| Compound | Case | Method | Atomic volume [Å³/atom] | measured |
|---|---|---|---|---|
| L10 VRh | under 12 GPa | r2SCAN meta-GGA | 12.8 | VRh (P4/mmm) at ambient pressure: volume 13.58 Å³/atom (diffraction) |